Compound & Space group & Case & Functional & Remark & Result & experiment \\
\hline
HgBeTe2 & I-42d & - & AFQMC on cohesion (against r2SCAN+rVV10) & - & change in cohesive energy on going from DFT to auxiliary-field QMC -0.17 eV per atom & - \\
scheelite ZrGeO$_{4}$ & - & - & AFQMC on the volume (against r2SCAN) & - & relative change in cell volume on going from DFT to auxiliary-field QMC -0.9 % & - \\
Ta$_{3}$NiB$_{3}$ & Cmcm & (112) facet, spin-restricted & r²SCAN & - & surface energy σ 3.69 J m⁻² & - \\
TiNbB$_{2}$ & Amm2 & - & r²SCAN & - & magnetic moment per atom 0.00 μB/atom & - \\
CaRh$_{3}$Ga$_{2}$ & P6/mmm & - & r²SCAN & - & atomic volume 17.1 Å3/atom & - \\
BaCaMgP$_{2}$ & P3m1 & - & HSE06 & - & calculated electronic band gap 2.10 eV & - \\
Al$_{2}$TeS$_{2}$ & Cc & (201) facet & r²SCAN & perhaps lowered by a distortion & surface energy σ 0.31 J m⁻² & - \\
Y$_{3}$Co & Pnma & spin-restricted & r²SCAN & - & density 5.20 g/cm^3; cohesive energy (E$_{coh}$) 4.30 eV per atom; DOS at E$_{F}$ 1.068 per eV per atom & - \\
LiNbO2 & P63/mmc & - & HSE06 & - & B (HSE06) 172 GPa; shear modulus (HSE06) 110.8 GPa; Young's modulus calculated with HSE06 273 GPa & - \\
Ca3Ga3TaSi2O14 & P321 & - & r²SCAN & - & density 4.63 g/cm^3; E$_{compound}$ − E$_{competing}$ phases 4 meV per atom; cohesive energy (E$_{coh}$) 6.03 eV per atom & density = 4.63 g/cm³ (langasite type, single crystal, 298 K) \\
Hf$_{3}$GeO$_{8}$ & I$\bar{4}$2m & - & HSE06 & - & calculated electronic band gap 6.39 eV & - \\
ZrTaN & P4/nmm & (110) facet & GGA-PBEsol & - & WF 3.84 eV & - \\
Hf$_{2}$Zr$_{3}$In$_{3}$ & Immm & - & r²SCAN & - & elastic shear modulus 46 GPa; Young's modulus of elasticity 121 GPa & - \\
Mg$_{6}$Ge$_{2}$Si & Immm & - & r2SCAN+rVV10 & - & density 2.78 g/cm^3; E$_{compound}$ − E$_{competing}$ phases 0 meV per atom; cohesive energy (E$_{coh}$) 2.95 eV per atom & - \\
K3Sb & P63/mmc & - & r²SCAN & - & atomic volume 43.0 Å3/atom & volume = 42.02 Å³/atom (diffraction) \\
Ga$_{4}$Ge$_{3}$O$_{12}$ & P$\bar{1}$ & - & HSE06 & - & calculated E$_{g}$^dir 4.05 eV & - \\